Computed values

compound & space group & system & method & remark & total magnetic moment per atom [μB per atom] & experimental value \\
\hline
L10 MnPd & P4/mmm & -1.5% uniaxial strain along [110] & SCAN & - & 0.00 & - \\
LuScTi4Co6 intermetallic & I4/mmm, No. 139 & at p = 7.5 GPa & PBEsol+SOC & - & 0.23 & - \\
calcium zinc vanadium oxide CaZn3V2O8 & R-3m, No. 166 & - & r2SCAN meta-GGA & - & 0.14 & - \\
Sc2Co2MnRuGe4 & C222, No. 21 & - & SCAN & not the ground state & 0.40 & - \\
YCo2SiP & I4mm, No. 107 & - & HISS & - & 0.30 & - \\
Co2FeAl & Fm-3m & -0.75% uniaxial strain along [111] & DFT (PBEsol) & - & 1.23 & unstrained Co2FeAl (Fm-3m): saturation moment per atom 1.175 μB (polycrystal, 10 K, M-H loop) \\
Pt7Ni2 intermetallic & P-31m, No. 162 & at p = 7.5 GPa & r²SCAN+rVV10 & - & 0.44 & - \\
DyCoSi3 & I4mm & on the lattice of DyIrSi3 & DFT (PBEsol) & - & 0.91 & - \\
MgSc2Rh intermetallic & P4mm, No. 99 & at p = 6 GPa & DFT-LDA & - & 0.00 & - \\
Cs2PuBrCl5 & Cm, No. 8 & - & HSE06+SOC & - & 0.40 & - \\
Cu3Au-type PtNi3 & - & - & optB86b-vdW+SOC & - & 0.54 & saturation moment per atom 0.38 μB (Cu3Au type (L1_2), ordered, annealed, ordered; extrapolated to 0 K) \\
NiZrO3 & R-3 & +1.5% biaxial strain in the (10-10) plane, other dimensions held & HSE06 hybrid DFT & - & 0.40 & - \\